| Crystal | Symmetry | Case | Functional | Remark | Result | measured |
|---|---|---|---|---|---|---|
| wurtzite-stannite Ag₂HgSnSe₄ | - | - | DFT (r2SCAN) | - | maximum first-shell Ag–neighbour separation r_max 2.682 Å | - |
| monoclinic Mg₂Ta₂O₇ | C2/m, no. 12 | - | AK13 | - | mean high-frequency relative permittivity 3.126; orientationally averaged refractive index in the long-wavelength limit 1.768 | - |
| monoclinic In₂Ga₂SSe₃ | Pm, no. 6 | -3.6% equibiaxial strain in (001), other strain components zero | vdW-DF-C09 | - | hole eff. mass (directional harmonic avg.) 0.326 m_0 | - |
| PbMg2ZnTe4 | Pmm2 | - | DFT (PBEsol) | - | hole eff. mass (directional harmonic avg.) 0.500 m_0 | - |
| orthorhombic Hf₂SnGeO₈ | Cmmm, no. 65 | - | DFT (PBEsol) | - | S-wave velocity of the polycrystalline material 3.625 km/s; Debye temperature (elastic) 532.0 K | - |
| tetragonal RuCo₄Ga₃ | P4/mmm, no. 123 | - | PET-OMat-S (machine-learned potential) | - | ΔHf -0.13 eV atom⁻¹ | - |
| monoclinic Sr₂LaTaO₆ | C2/m, no. 12 | -3% equibiaxial strain in (001), other strain components zero | HSE06+BSE | doubtful | lowest direct exciton binding energy 0.613 eV; BSE refractive index at 589 nm 2.144 | - |
| rhombohedral MnNi₇ | R-3m, no. 166 | - | DFT (r2SCAN) | doubtful | G_VRH 96.13 GPa; Hill-averaged Young's modulus 248.2 GPa; elastic constant C11 351.5 GPa; elastic constant C12 134.8 GPa; elastic constant C13 107.2 GPa; elastic constant C33 381.0 GPa | - |
| hexagonal Au₂PbGa₂ | P6₃/mmc, no. 194 | - | MACE-MPA-0 (machine-learned potential) | - | ΔHf -0.18 eV atom⁻¹ | - |
| tetragonal ordered InAs₀.₈₇₅Sb₀.₁₂₅ | P-4m2, no. 115 | +3.6% equibiaxial strain in (001), other strain components zero | hybrid DFT (HSE06) | doubtful: the k-mesh, or the interpolation on it, may be too coarse | strain-induced change in total energy 27.09 meV/atom; average in-plane stress (σxx + σyy)/2 (tensile > 0) 3.649 GPa | - |
| tetragonal TaRhAl₅ | P4/mmm, no. 123 | - | PET-OMAD-S (machine-learned potential) | without LO-TO splitting | highest-frequency Γ mode without LO–TO splitting 362 cm^-1 | - |
| trigonal PS₂ | P-3m1, no. 164 | - | r2SCAN+rVV10 | - | density of states N(E) averaged over approximately EF ± 0.2 eV 0.348 states/eV per atom; average Fermi velocity 6.141 10⁵ m/s | - |
| dhcp aluminum | - | +2.25% equibiaxial strain in (0001), other strain components zero | MS2 | - | density of states N(E) averaged over approximately EF ± 0.2 eV 0.403 states/eV per atom; average Fermi velocity 13.08 10⁵ m/s; strain-induced change in total energy 9.765 meV/atom; average in-plane stress (σxx + σyy)/2 (tensile > 0) 3.793 GPa | - |
| tetragonal RhCo₄Ga₅ | P4/mmm, no. 123 | -1% [001] uniaxial strain | hybrid DFT (HSE06) | - | total magnetic moment per atom 0.35 μB/atom | - |
| orthorhombic CoIn₂ | Fddd, no. 70 | +1.5% [001] uniaxial strain | DFT (PBEsol) | - | density of states N(E) averaged over approximately EF ± 0.4 eV 0.959 states/eV per atom; strain-induced change in total energy 1.943 meV/atom; uniaxial stress σ (positive in tension) 2.323 GPa | - |
| TaRhCoPt | Pmmm | +1% uniaxial strain along [001] | LDA (VWN) | - | density of states N(E) averaged over approximately EF ± 0.2 eV 0.766 states/eV per atom; average Fermi velocity 2.806 10⁵ m/s; DOS spin polarization near EF -1.85 %; maximum local spin moment 0.210 Bohr magnetons | - |
| tetragonal potassium tetrafluoroaurate (KAuF₄) | P4/mmm, no. 123 | - | SG4 | - | volume per atom 19.4 Å³/atom | KAuF4 (I4/mcm): volume 17.01 Å³/atom (diffraction) |
| rhombohedral HfZr₃TiO₁₀ | R3m, no. 160 | - | SevenNet-0 (machine-learned potential) | - | softest optical mode frequency at q = 0 (negative if unstable) -75.75 cm^-1 | - |
| monoclinic Ag₃MnF₇ | Cm, no. 8 | - | PET-OMat-S (machine-learned potential) | - | G_VRH 9.12 GPa; Hill-averaged Young's modulus 24.80 GPa; Poisson's ratio νH in the Hill approximation 0.359; vL (polycrystal) 2.837 km/s; S-wave velocity of the polycrystalline material 1.329 km/s; Debye temperature (elastic) 180.8 K | - |
| trigonal CaTiAs₂O₈ | P-3, no. 147 | - | DFT (r2SCAN) | - | absorption edge at α = 10 μm⁻¹ 3.716 eV; reflectance R at λ = 589 nm 12.20 %; n(589 nm) 2.073; Im(ñ) at 589 nm 0.000; n(193 nm) 1.630; Im(ñ) at 193 nm 0.880 | - |
| orthorhombic LaSc₃As₄ | Cmmm, no. 65 | - | hybrid DFT (HSE06) | - | density of states N(E) averaged over approximately EF ± 0.2 eV 0.067 states/eV per atom | - |
| monoclinic Y₂CBrCl | Cm, no. 8 | chemically ordered, Cm | rev-vdW-DF2 | doubtful | electron band mass 0.50 m_0 | - |
| tetragonal Sc₃CoPt₂ | P4/mmm, no. 123 | under biaxial strain of -1.5% in the (001) plane | SCAN | - | density of states N(E) averaged over approximately EF ± 0.2 eV 0.450 states/eV per atom | - |
| In2Ge2Te7 | Fd-3m | - | GAM | doubtful: it includes the strain energy of another functional's geometry | ΔHf 0.27 eV atom⁻¹ | - |
| cubic NbIrPb | F-43m, no. 216 | - | RPA@r2SCAN | - | ΔHf -0.23 eV atom⁻¹ | - |
| Cd4SeTeS2 | Amm2 | +1.6% biaxial strain in the (100) plane, other dimensions held | HSE06@PBE | - | calculated minimum direct band gap 0.928 eV | - |
| Zn3SiGe2C3S3 | P31c | - | PET-OMat-S (machine-learned potential) | - | bulk modulus K 110 GPa | - |
| monoclinic Ni₃AuIn₅Sn₃ | Cm, no. 8 | - | hybrid DFT (HSE06) | - | density of states N(E) averaged over approximately EF ± 0.4 eV 0.297 states/eV per atom | - |
| monoclinic Sb₂Ga₂S₅Se | C2, no. 5 | - | DFT (r2SCAN) | - | ΔHf -0.45 eV atom⁻¹ | - |
| tetragonal ZrFeSi | P4/nmm, no. 129 | with the lattice vectors of LuFeSi | DFT (r2SCAN) | - | elastic constant C33 181.2 GPa; elastic constant C44 61.45 GPa; Poisson's ratio νH in the Hill approximation 0.202; vL (polycrystal) 5.947 km/s; S-wave velocity of the polycrystalline material 3.634 km/s; Debye temperature (elastic) 469.4 K | - |
| tetragonal AgCu₂PTe₄ | I-42m, no. 121 | - | N12 | - | ΔHf 0.02 eV atom⁻¹ | - |
| monoclinic Ag₃Cd₂SbO₆ | C2/m, no. 12 | - | DFT (r2SCAN) | - | Debye temperature (elastic) 262.0 K | - |